First-principles data

Stillinger-Weber (force field) gives Zn5Hg2SeTe6 (space group Imm2) a VRH shear modulus G of 19.77 GPa, an aggregate Young's modulus Y (VRH) of 52.76 GPa, a Poisson's ratio (Hill) of 0.334, a longitudinal sound velocity v_l (polycrystalline) of 3.506 km s⁻¹, a transverse sound velocity v_t of the polycrystalline aggregate of 1.751 km s⁻¹ and a Debye temperature from elastic wave velocities of 190.5 K.
GFN1-xTB (tight binding) gives ordered Sn0.125Si0.375Ge0.5 (space group Pmm2, orthorhombic) ((001) plane strained biaxially by +2%) a total energy per atom referenced to zero strain of 5.941 meV/atom and a mean in-plane stress σ_∥ (positive = tensile) of 1.929 GPa.
rVV10 predicts that ordered W0.75Mo0.25Se2 (space group P-6m2, hexagonal) has a mean nearest-neighbour (NN) spacing of 2.572 Å, an a-axis length of 3.353 Å, a c lattice constant of 26.34 Å and an average distance from the Se site to its 3 nearest neighbors of 2.572 Å.
MACE-MPA-0 (machine-learned potential) predicts that TaZrCSi (space group R3m, rhombohedral) has a lowest optical phonon frequency at Γ (imaginary shown as negative) of 100.2 cm^-1.
HSE06@PBE gives cubic perovskite MgKF3 a calculated minimum direct energy gap of 9.855 eV.
PBEsol predicts that Ga4In3Sb2As5 (space group R3m, rhombohedral) has a volume per atom of 26.8 Å3/atom.
PBE gives cubic perovskite MgRbF3 (space group Pm-3m, cubic) a total (electronic + ionic) dielectric constant of 6.7.
PBE gives MoNiAl2 (space group Fm-3m) a volume per atom of 13.7 Å3/atom.
PBEsol predicts that ordered Sn3P0.5As1.5 (space group R-3m, rhombohedral) (under 1 GPa) (remark: doubtful) has a density of electronic states g(E) within roughly 0.2 eV on either side of the Fermi level of 0.288 states/eV per atom.
MACE-MPA-0 (machine-learned potential) gives PbSnTi2O6 (space group P4/mmm) a volume per atom of 12.4 Å3/atom.
MACE-MPA-0+D3(BJ) (machine-learned potential) gives SnZnPAs (space group I212121, orthorhombic) a volume per atom of 23.8 Å3/atom.
PBEsol predicts that Ga3SbAs2 (space group P3m1, trigonal) has a VRH shear modulus G of 35.49 GPa, an aggregate Young's modulus Y (VRH) of 89.22 GPa, a C11 of 111.8 GPa, a C12 of 39.45 GPa, a C13 of 30.52 GPa and a C33 of 126.6 GPa.
PET-OMAD-S (machine-learned potential) gives ordered Si0.5Ge0.5 (space group Pmma, orthorhombic) (remark: without LO-TO splitting) a highest optical phonon frequency at Γ of 477 cm^-1. As measured, Si0.5Ge0.5 (diamond-type random alloy, Fd-3m) has a highest zone-centre phonon of 490 cm⁻¹ (film, 300 K, Raman scattering).
rev-vdW-DF2 gives Heusler LiPd2Ge (space group Fm-3m) an enthalpy of formation of -0.54 eV per atom.
PET-OMat-S (machine-learned potential) predicts that ordered BaZr0.5Ti0.5O3 (space group Amm2, orthorhombic) ((001) plane strained biaxially by -3%) has a total energy per atom referenced to zero strain of 24.94 meV/atom and a mean in-plane stress σ_∥ (positive = tensile) of -9.577 GPa.
PBEsol gives Ag2B (space group P42/mnm, tetragonal) a calculated band gap of 0.00 eV.